Computed values

A sheet of AuScSSe (space group P3m1) (2 layers) was studied in LDA, where its theoretical band gap equals 0.0 eV.
An isolated sheet of LiAuI4 (space group #14) (1 ML) was studied in HSE06@PBE, where its theoretical band gap equals 1.5 eV.
Within PBE, a (11-20) thin film of Cd2PCl (film thickness ~9 Å, plane indexed on the ordered lattice) is found to have a theoretical band gap of 1.0 eV.
NaLiH2 (space group #123) was studied in GW (G0W0 from PBE), where its theoretical band gap equals 5.8 eV.
Within PBE, MoC(110) (space group #216) (slab thickness = 9.9 Å) is found to have a theoretical band gap of 0.0 eV. Experimentally, bulk MoC (NaCl type, Fm-3m) has a band gap of 0 eV (a metal, no gap).
Within PBE, MgNiO2(11-20) (space group #166) (slab thickness = 8.9 Å) is found to have a theoretical band gap of 0.0 eV.
GaAlN2(11-20) (space group #156) (slab thickness = 6.3 Å) was studied in PBEsol+D3(BJ), where its theoretical band gap equals 2.2 eV.
Rb2N2O3SeS2 (space group #6) was studied in HSE06@PBE, where its theoretical band gap equals 2.0 eV.
Within PBEsol, an isolated sheet of Ta2TeS3 is found to have a theoretical band gap of 0.0 eV.
ZrLi(100) (space group #129) (slab thickness = 9.0 Å) was studied in LDA, where its theoretical band gap equals 0.0 eV.
GaS (space group R-3m) was studied in PBE0+D3(BJ)-ATM, where its theoretical band gap equals 3.0 eV. Measurements on GaS (3-layer polytype, R-3m) find a band gap of 2.55 eV (film, room-temperature photoluminescence).
tetragonal AgGaS2(110) (slab thickness = 8.0 Å) was studied in rev-vdW-DF2, where its theoretical band gap equals 1.7 eV. Measurements on bulk AgGaS2 (I-42d) find a band gap of 2.7 eV (77 K, photoluminescence excitation).